Calculated properties

When a neutral Se-on-Te antisite defect (site 1 of 5) in Sn8Pb2Se5Te5 in P1 (40-site supercell) is calculated with HSE06 (remark: doubtful: the k-points may have missed a band edge, or a crossing of bands), the computed widest gap near the Fermi level is 0.364 eV and the computed gap between filled and empty levels is 0.364 eV.
We ran BLYP on CuAsO4 in C2/c and found that its computed widest gap near the Fermi level is 2.503 eV and its computed gap between filled and empty levels is 1.113 eV.
When InSc2N3 in Pmmm is calculated with HSE06, the computed widest gap near the Fermi level is 1.759 eV and the computed gap between filled and empty levels is 1.759 eV.
We ran r²SCAN on TiBi2SrO6 in R3 and found that its computed widest gap near the Fermi level is 3.230 eV and its computed gap between filled and empty levels is 3.230 eV.
When Y substituting for Ba in BaC2 in C2/c (1 in 8) is calculated with HSE06 (remark: doubtful: the cell isn't fully relaxed), the computed widest gap near the Fermi level is 2.987 eV and the computed gap between filled and empty levels is 0.000 eV.
When a Na-on-Zn substitution in ecandrewsite (TiZnO3) (on 1 of 8 sublattice sites) is calculated with r²SCAN, the computed widest gap near the Fermi level is 3.548 eV and the computed gap between filled and empty levels is 0.000 eV. As measured, undoped TiZnO3 (R-3) has a band gap of 3.1 eV.
When CdHg2Zn3Te6 in Cm is calculated with HSE06, the computed widest gap near the Fermi level is 1.145 eV and the computed gap between filled and empty levels is 1.145 eV.
We ran SCAN0 on vysotskite (PdS) in P42/m and found that its computed widest gap near the Fermi level is 1.719 eV and its computed gap between filled and empty levels is 1.719 eV. In the lab, PdS (P42/m) shows an optical gap of 1.6 eV (at an unstated temperature).
We ran HSE06 on an I-on-Cl substitution (site 5 of 6) in FrBrCl3 in P1 (on 1 of 18 sublattice sites) and found that its computed widest gap near the Fermi level is 3.500 eV and its computed gap between filled and empty levels is 3.500 eV.
When an Y-on-Sc substitution (site 2 of 3) in monoclinic Sc2O3 (on 1 of 18 sublattice sites) is calculated with HSE06, the computed widest gap near the Fermi level is 5.274 eV and the computed gap between filled and empty levels is 5.274 eV. Experimentally, undoped Sc2O3 (bixbyite, Ia-3) has a band gap of 6.3 eV.
We ran PBEsol+D3 on ordered Mg0.75Zn0.25O in C2/c and found that its computed widest gap near the Fermi level is 3.266 eV and its computed gap between filled and empty levels is 3.266 eV.
We ran LDA on an Au-on-Zn substitution in ZnNaSeH in R-3m (on 1 of 8 sublattice sites) and found that its computed widest gap near the Fermi level is 1.371 eV and its computed gap between filled and empty levels is 0.000 eV.
We ran HSE06 on rhombohedral KNbO3 in R3m and found that its computed widest gap near the Fermi level is 3.684 eV and its computed gap between filled and empty levels is 3.684 eV.
When an In-on-Hg substitution in ZnHgCd2Te4 in Pm (on 1 of 4 sublattice sites) is calculated with r²SCAN, the computed widest gap near the Fermi level is 0.757 eV and the computed gap between filled and empty levels is 0.000 eV.
When CaPS3 in P2_1/c is calculated with HSE12s, the computed widest gap near the Fermi level is 4.368 eV and the computed gap between filled and empty levels is 4.368 eV.
We ran HSE06 on a neutral missing Mn atom in cubic MnRbCl3 (40-site supercell) and found that its computed widest gap near the Fermi level is 3.017 eV, its net spin moment of the cell is 3 μB and its largest spin moment on one atom is 4.488 μB.